{"formula": "CsLiBrCl", "sg": "P4/nmm", "xc": "r²SCAN+rVV10", "volume per atom [Å³ per atom]": 30}
{"formula": "Ti₃Mo", "sg": "#63", "xc": "DFT-r2SCAN", "volume per atom [Å³ per atom]": 17}
{"formula": "MgHfBi", "sg": "P4/nmm", "xc": "DFT-r2SCAN", "volume per atom [Å³ per atom]": 24}
{"formula": "CaPtAl₆", "sg": "#123", "xc": "DFT-PBE", "volume per atom [Å³ per atom]": 20}
{"formula": "KBS₂ (potassium metathioborate)", "sg": "#167", "xc": "DFT-r2SCAN", "volume per atom [Å³ per atom]": 25, "measured": "volume 24.41 Å³/atom (diffraction)"}
{"formula": "AuTlAs₂", "sg": "#12", "xc": "DFT-PBEsol", "volume per atom [Å³ per atom]": 23}
{"formula": "W₂Mo₃Se₂S₈", "sg": "#156", "xc": "r²SCAN+D4", "volume per atom [Å³ per atom]": 19}
{"formula": "Na6SnSb", "sg": "P-6m2", "xc": "DFT-r2SCAN", "volume per atom [Å³ per atom]": 30}
{"formula": "Cs₂LiAlF₆", "sg": "#164", "xc": "r²SCAN+rVV10", "volume per atom [Å³ per atom]": 16}
{"formula": "Ba₂ThSnO₆", "sg": "#148", "xc": "DFT-r2SCAN", "volume per atom [Å³ per atom]": 16}
{"formula": "La3AcSb2", "sg": "P-4m2", "xc": "DFT-PBEsol", "volume per atom [Å³ per atom]": 33}
{"formula": "Nb2O4IBr", "sg": "Pm", "xc": "rev-vdW-DF2", "volume per atom [Å³ per atom]": 18}
{"formula": "Sb₂SeCl", "sg": "#166", "xc": "r²SCAN+rVV10", "volume per atom [Å³ per atom]": 30}
{"formula": "Sc₂HgH₂", "sg": "#139", "xc": "DFT-r2SCAN", "volume per atom [Å³ per atom]": 14}
{"formula": "TlSb₂O₃I", "sg": "#146", "xc": "r²SCAN+rVV10", "volume per atom [Å³ per atom]": 25}
{"formula": "SrSnN₂", "sg": "#122", "xc": "DFT-r2SCAN", "volume per atom [Å³ per atom]": 17}
{"formula": "TiO(SO₄) (titanium(IV) oxysulfate)", "sg": "#85", "xc": "r²SCAN+D4", "volume per atom [Å³ per atom]": 11, "measured": "TiO(SO4) (Pnma): volume 12.95 Å³/atom (298 K, diffraction)"}
{"formula": "CuNbCl6", "sg": "P3", "xc": "r²SCAN+D4", "volume per atom [Å³ per atom]": 25}
{"formula": "Sc₂TiPt₃", "sg": "#164", "xc": "DFT-PBEsol", "volume per atom [Å³ per atom]": 17}
{"formula": "Ra₂HgWO₆", "sg": "#225", "xc": "DFT-HSE06", "volume per atom [Å³ per atom]": 15}
{"formula": "SbTe₃", "sg": "#166", "xc": "optB86b-vdW", "volume per atom [Å³ per atom]": 32}
{"formula": "AlTaO4", "sg": "Pbcn", "xc": "r²SCAN+rVV10", "volume per atom [Å³ per atom]": 10, "measured": "volume 10.06 Å³/atom (diffraction)"}
{"formula": "LuBiO₃", "sg": "#161", "xc": "r²SCAN+D4", "volume per atom [Å³ per atom]": 15}
{"formula": "RhAsTe", "sg": "#198", "xc": "DFT-r2SCAN", "volume per atom [Å³ per atom]": 20}
{"formula": "CaMgSi₂P₄", "sg": "#82", "xc": "DFT-r2SCAN", "volume per atom [Å³ per atom]": 21}
{"formula": "ZrPS", "sg": "#129", "xc": "DFT-r2SCAN", "volume per atom [Å³ per atom]": 17}
{"formula": "Li2CdMnF6", "sg": "R3", "xc": "r²SCAN+U", "volume per atom [Å³ per atom]": 11}
{"formula": "CoTe₂ (cobalt ditelluride)", "sg": "#166", "xc": "r²SCAN+rVV10", "volume per atom [Å³ per atom]": 23, "measured": "CoTe2 (Pnnm): volume 21.60 Å³/atom (diffraction)"}
{"formula": "NaTe", "sg": "#194", "xc": "r²SCAN+rVV10", "volume per atom [Å³ per atom]": 32}
{"formula": "Mg₂FeRuB₂", "sg": "#22", "xc": "DFT-r2SCAN", "volume per atom [Å³ per atom]": 12}
{"formula": "Li₂SnGeS₄", "sg": "#121", "xc": "DFT-r2SCAN", "volume per atom [Å³ per atom]": 20}
{"formula": "CoMoN₂", "sg": "#160", "xc": "DFT-r2SCAN", "volume per atom [Å³ per atom]": 10}